First-principles data

Formula, Space group, Case, Method, Remark, Volume per atom [Å^3/atom], lab value
monoclinic TiIrNi2Si4, Pm, -, SevenNet-l3i5 (machine-learned potential), -, 13, -
polar orthorhombic ZrO2, -, -, DFT (LDA), -, 11, volume = 11.28 Å³/atom (diffraction)
monoclinic BiSbS3, Cm, -, r²SCAN+D3(BJ), -, 25, -
orthorhombic TiSiO4, Pnc2, ε_biax = -3% in the (001) plane, DFT-PBE, -, 9, -
vacancy-ordered double perovskite Cs2HfI6, -, -, DFT-PBE, doubtful, 48, volume = 43.46 Å³/atom (diffraction)
orthorhombic HfZrNb2O8, Pmm2, ε_biax = -0.5% in the (001) plane, PW91, -, 11, -
rhombohedral InGaSeTe, R3m, -, PBE+D3(BJ), -, 29, -
Na3As-type Na3Sb, -, external pressure of 4 GPa, PET-OMAD-S (machine-learned potential), -, 25, Na3Sb (P63/mmc) at ambient pressure: volume = 29.48 Å³/atom (diffraction)